DFT results

With PBE0, we obtain for Cs2SnBrI5 (I4mm) a computed largest eigenvalue gap in the neighborhood of the Fermi level of 2.206 eV and a computed energy gap between occupied and unoccupied states of 1.805 eV. Experiment gives Cs2SnBrI5 (alloy, Fm-3m) an optical gap of 1.38 eV (film, UV-vis-NIR absorption edge).